Q: What does DFT-PBEsol give for NiAs-type MgTe in P63/mmc (-1% biaxial strain in the (10-10) plane)?
A: The mh* (harmonic average over directions) is 0.281 m_0, the strain-induced change in total energy is 1.585 meV atom⁻¹ and the average in-plane normal stress (+ tensile, − compressive) is -0.959 GPa.

Task: estimate the DFT-PBEsol result for t-ZrO₂ (remark: doubtful).
Answer: mh* (harmonic average over directions) 1.542 m_0

Task: estimate the RPBE result for tetragonal CaPbTi₂O₆ in P4/mmm, tetragonal (remark: doubtful).
Answer: mh* (harmonic average over directions) 1.488 m_0

Task: estimate the DFT (LDA) result for tetragonal RbAgO in I4/mmm, tetragonal (remark: doubtful).
Answer: mh* (harmonic average over directions) 2.857 m_0

Task: estimate the GFN1-xTB (tight binding) result for WMoS2Se2 in P-6m2.
Answer: mh* (harmonic average over directions) 1.047 m_0, Hill-averaged shear modulus GH 30.16 GPa, E_Hill 76.33 GPa, single-crystal elastic constant C11 166.8 GPa and single-crystal elastic constant C12 31.83 GPa

Task: estimate the GLLB-SC result for trigonal Ga₃Al₃P₂As₄ in P3m1, trigonal.
Answer: mh* (harmonic average over directions) 0.241 m_0

Q: What does RPBE give for monoclinic La₄Y₂O₉ in C2/m, monoclinic ((100) plane strained biaxially by -1.5%)?
A: The mh* (harmonic average over directions) is 1.610 m_0.

Q: What does mBJ give for monoclinic Cd₄HfSnO₈ in P2/m, monoclinic (remark: doubtful)?
A: The mh* (harmonic average over directions) is 1.753 m_0.

Task: estimate the DFT (LDA) result for trigonal Li₂BiGaO₄ in P3̄m1, trigonal (remark: doubtful).
Answer: mh* (harmonic average over directions) 2.078 m_0

Task: estimate the DFT-PBEsol result for Mg2CdZn3Se6 in P3m1.
Answer: mh* (harmonic average over directions) 0.381 m_0

Task: estimate the DFT-PBEsol result for eskolaite (Cr₂O₃) (+2.25% [112̄0] uniaxial strain) (remark: doubtful).
Answer: mh* (harmonic average over directions) 2.535 m_0

Q: What does DFT-PBEsol give for rhombohedral ordered Ga₀.₇₅Al₀.₂₅As in R3m, rhombohedral?
A: The mh* (harmonic average over directions) is 0.101 m_0.

Task: estimate the DFT-PBEsol result for orthorhombic Cs₂Pb₂ClBr₅ in Fmm2, orthorhombic ((010) plane strained biaxially by -1.6%).
Answer: mh* (harmonic average over directions) 0.227 m_0, strain-induced change in total energy 2.488 meV atom⁻¹ and average in-plane normal stress (+ tensile, − compressive) -0.666 GPa

Q: What does DFT (LDA) give for orthorhombic FeHf₂NbO₈ in Cmm2, orthorhombic (remark: doubtful)?
A: The mh* (harmonic average over directions) is 1.935 m_0.

Task: estimate the DFT-PBE result for orthorhombic ordered GaP₀.₇₅As₀.₂₅ in Amm2, orthorhombic.
Answer: mh* (harmonic average over directions) 0.161 m_0

Q: What does DFT-r2SCAN give for rock-salt TlCl in Fm-3m?
A: The mh* (harmonic average over directions) is 0.478 m_0.
Measurements on TlCl (CsCl structure, Pm-3m) find a hole mass of 0.58 m_e (along parallel, polaron mass, X point).

Q: What does GFN1-xTB (tight binding) give for a two-dimensional (2D) nanosheet of ZrPtS₂Se₂ (strained -0.75% along both in-plane axes) (remark: doubtful: the cells may differ in a second way, such as a distortion that only some of them made, so their differences needn't come from the stated change)?
A: The mh* (harmonic average over directions) is 0.768 m_0, the strain-induced change in total energy is 9.515 meV atom⁻¹ and the mean in-plane stress (σxx + σyy)/2 (negative in compression) is -0.511 N/m.

Q: What does GLLB-SC give for PAsO4 in Pnma (-3% biaxial strain in the (100) plane, other dimensions held)?
A: The mh* (harmonic average over directions) is 2.300 m_0.

Q: What does rSCAN give for tetragonal GaBP₂ in P4̄m2, tetragonal?
A: The mh* (harmonic average over directions) is 0.243 m_0.

Task: estimate the DFT-PBE result for Mg4Ga2O7 in P63/mmc (at 16 GPa) (remark: doubtful).
Answer: mh* (harmonic average over directions) 2.436 m_0

Q: What does PBE+D3(BJ) give for tetragonal GeS₂ in I4̄2d, tetragonal (biaxially strained by -1.5% in the (110) plane, cell otherwise fixed)?
A: The mh* (harmonic average over directions) is 0.555 m_0, the strain-induced change in total energy is 2.451 meV atom⁻¹ and the average in-plane normal stress (+ tensile, − compressive) is -1.131 GPa.

Task: estimate the DFT-PBEsol result for monoclinic MgZrTa₂O₈ in Cm, monoclinic (remark: doubtful).
Answer: mh* (harmonic average over directions) 1.492 m_0

Task: estimate the DFT-PBE result for NaSr2O6Br in Fm-3m (remark: doubtful).
Answer: mh* (harmonic average over directions) 1.436 m_0

Task: estimate the GLLB-SC result for trigonal BaSb₂O₆ in P3̄1m, trigonal (remark: doubtful).
Answer: mh* (harmonic average over directions) 2.398 m_0

Task: estimate the DFT-PBE result for CdZn2Te3 in C2221 (+0.75% biaxial strain in the (100) plane).
Answer: mh* (harmonic average over directions) 0.173 m_0, strain-induced change in total energy 0.479 meV atom⁻¹ and average in-plane normal stress (+ tensile, − compressive) 0.380 GPa

Task: estimate the DFT-PBE result for tetragonal MgCd₂ZnTe₄ in I4̄, tetragonal.
Answer: mh* (harmonic average over directions) 0.223 m_0

Q: What does mBJ give for Mg4Zn4S5Se3 in R3m (-3% biaxial strain in the (0001) plane)?
A: The mh* (harmonic average over directions) is 0.652 m_0.

Q: What does DFT-PBE give for MnSO4 in Cmcm?
A: The mh* (harmonic average over directions) is 1.268 m_0 and the highest spin magnetic moment among all atomic sites is 4.544 Bohr magnetons.
As measured, it has an ordered moment of 4.8 μB (for Mn, 4.2 K, neutron powder diffraction).

Q: What does optB88-vdW give for monoclinic ordered MoS₀.₇₅Te₁.₂₅ in Cm, monoclinic?
A: The mh* (harmonic average over directions) is 1.853 m_0.

Q: What does DFT-PBE give for InGaO3 in Cm (-1.5% biaxial strain in the (100) plane) (remark: doubtful)?
A: The mh* (harmonic average over directions) is 3.040 m_0.

Q: What does WC give for trigonal La₂YLuO₆ in P3m1, trigonal (remark: doubtful)?
A: The mh* (harmonic average over directions) is 3.687 m_0.

Task: estimate the rVV10 result for orthorhombic SnF₂Br₂ in Cmmm, orthorhombic ((010) plane strained biaxially by +2.4%) (remark: doubtful).
Answer: mh* (harmonic average over directions) 4.606 m_0